## Na5ScO2F4 in P-3m1
r2SCAN results
volume: 11.8 Å³ per atom

## Cu2ZnTcO6 in P1
r2SCAN results
volume: 10.6 Å³ per atom

## Li9Sn2Si in Pm
r2SCAN results
volume: 16.8 Å³ per atom

## Cs2MgSn in Cmcm, no spin
r2SCAN results
volume: 48.1 Å³ per atom

## CaBi2O6 in P-31m
PBE results
volume: 15.3 Å³ per atom

## CdCrO3(SO4) in P21
LDA results
volume: 15.4 Å³ per atom

## FeCr2S4 in P-3m1
r2SCAN results
volume: 17.4 Å³ per atom
expt.: FeCr2S4 (Fd-3m): volume = 17.85 Å³/atom (diffraction)

## ullmannite-type PdSbS in P213
PBE results
volume: 20.6 Å³ per atom